With DFT (LDA), we obtain for Mg2SnSiN4 (space group Aem2) (remark: doubtful: the cell isn't fully relaxed) a mean electron effective mass of 0.27 electron masses.
Calculations on Sc4InN5 (space group R-3m) (uniaxial [11-20] strain of +1.5%, laterally clamped) with DFT-PBEsol (remark: doubtful) yield a mean electron effective mass of 0.36 electron masses.
Calculations on Pb2NbSnO6 (space group P4/mmm) (P = 12 GPa) with DFT-PBEsol yield a volume of 12.7 Å³ per atom.
With optB88-vdW, we obtain for MoIrO6 (space group P4/mmm) a density of states at the Fermi level of 0.373 states/eV per atom.
Calculations on D022 HfAl3 with DFT-PBE yield a density of states within about 0.2 eV of the Fermi level of 0.320 states/eV per atom, a mean Fermi velocity of 6.623 10⁵ m/s, a Drude plasma energy (mean over directions) of 4.806 eV, a Drude plasma energy (in the basal plane) of 4.925 eV, a Drude plasma energy (along c) of 4.558 eV and a resistivity times mean free path, ρλ (mean over directions) of 15.37 10⁻¹⁶ Ω m².
Calculations on VNiSi (space group F-43m) with SevenNet-0 (machine-learned potential) yield a volume of 13.6 Å³ per atom.
Calculations on Nb4SSe7 (space group P3m1) with DFT (LDA) (remark: doubtful) yield a density of states within about 0.4 eV of the Fermi level of 0.700 states/eV per atom.
With PBE0, we obtain for Al4Te2SeS (space group P3m1) a calculated smallest direct gap of 2.807 eV.
Calculations on TiTaCo8Cu2 (space group R3m) with DFT-PBEsol yield a density of states within about 0.4 eV of the Fermi level of 1.250 states/eV per atom, a spin polarisation near the Fermi level of -47.73 % and a largest spin moment on one atom of 0.973 μB.
Calculations on HfPb5C3Ge3 (space group P3m1) (P = 4 GPa) with DFT-PBEsol yield a lattice constant a of 3.485 Å, a lattice constant c of 23.96 Å, a density of 9.675 g/cm³, a mean distance to the nearest neighbour of 2.436 Å, a shortest distance from Pb to its first shell of neighbours of 2.196 Å and a longest distance from Pb to its first shell of neighbours of 2.952 Å.
With r2SCAN+rVV10, we obtain for WMoS3Se (space group Cm) (+1.5% biaxial strain in the (100) plane) a mean electron effective mass of 0.52 electron masses.
With optB88-vdW, we obtain for TiWTe4 (space group P-6m2) (keeping the NbWTe4 lattice) a density of states within about 0.2 eV of the Fermi level of 0.335 states/eV per atom.
With SevenNet-l3i5 (machine-learned potential), we obtain for low cristobalite (SiO2) (uniaxial [001] strain of +2%, laterally clamped) (remark: without LO-TO splitting) a highest zone-center phonon frequency of 1182 cm⁻¹. Measurements on unstrained SiO2 (P41212) find a highest zone-centre phonon of 1196 cm⁻¹ (powder, infrared spectroscopy).
With DFT-PBE, we obtain for In5P3Sb2 (space group I-4m2) a formation energy of -0.15 eV per atom.
With DFT (r2SCAN), we obtain for Na3InF6 (space group P21/c) a density of 3.747 g/cm³, a mean distance to the nearest neighbour of 2.130 Å, a lattice constant a of 5.589 Å, a lattice constant b of 5.830 Å, a lattice constant c of 9.711 Å and a β of the conventional cell of 123.5 °.
With DFT-PBEsol, we obtain for AuIn4 (space group Ccce) (+1% biaxial strain in the (010) plane) a density of states within about 0.2 eV of the Fermi level of 0.379 states/eV per atom and a mean in-plane stress, positive in tension of 0.792 GPa.